Computed values

CeFeSi [P4/nmm]
functional: PW91
magnetic moment: 0.0 μB per atom

ordered Ge0.25Si0.75 [R3m], +3% biaxial strain in the (0001) plane, other dimensions held
functional: PBEsol
remark: without LO-TO splitting
highest zone-center phonon: 463 cm⁻¹
expt.: Ge0.25Si0.75 (diamond-type random alloy, Fd-3m): highest zone-centre phonon 502 cm⁻¹ (film, 300 K, Raman scattering)

AgIn4 [P-6m2]
functional: SevenNet-l3i5 (machine-learned potential)
remark: without LO-TO splitting
highest zone-center phonon: 129 cm⁻¹

ordered Hg0.5Zn0.5Al3 [P4/mmm], -2.4% biaxial strain in the (110) plane
functional: r2SCAN
remark: doubtful
energy relative to the unstrained cell: 10.06 meV/atom